DFT results

compound	symmetry	case	theory	computed band gap [eV]	expt.
Cu3Al3SiSe8	P-4	-	HSE06	2.62	-
rhombohedral Sn<sub>2</sub>Mn<sub>3</sub>Se<sub>2</sub>	R-3m, No. 166	antiferromagnetic order between adjacent (0001) planes	HSE06	0.00	-
Sb4S3Se3	-	sheet, +4% biaxial strain in its plane	PBEsol	0.67	-
LiAlSe2	I-42d, No. 122	-2.4% [100] uniaxial strain, lateral dimensions fixed	PBEsol	2.86	unstrained LiAlSe2 (Pna21): band gap = 3.6 eV (powder, optical band gap)
orthorhombic PdSiP<sub>2</sub>	Ima2, No. 46	-	PBEsol+DMFT	0.00	-
chalcopyrite AgAlS2	I-42d	+4.5% shear strain between [110] and [001]	evGW0@r2SCAN	3.39	unstrained AgAlS2 (chalcopyrite, I-42d): band gap = 3.13 eV
trigonal Zn<sub>5</sub>CdSe<sub>4</sub>Te<sub>2</sub>	P31m, No. 157	ε<sub>biax</sub> = +1.6% in the (0001) plane	GLLB-SC	1.61	-
rhombohedral Ge<sub>2</sub>S<sub>3</sub>H<sub>2</sub>	R-3, No. 148	ε<sub>biax</sub> = -1.5% in the (0001) plane	HSE06+D3	3.65	-
rhombohedral Ba<sub>4</sub>O<sub>3</sub>	R-3m, No. 166	-	SCAN+rVV10	0.00	-
orthorhombic Ti<sub>2</sub>Br<sub>5</sub>F	Amm2, No. 38	-	HSE06+D3	1.62	-
trigonal TaWSi<sub>4</sub>C<sub>6</sub>	P3m1, No. 156	-	HSE06	0.00	-
tetragonal Ga<sub>2</sub>SiSe	I-42d, No. 122	shear strain of +1.5% between the [100] and [001] directions	SCAN0	2.50	-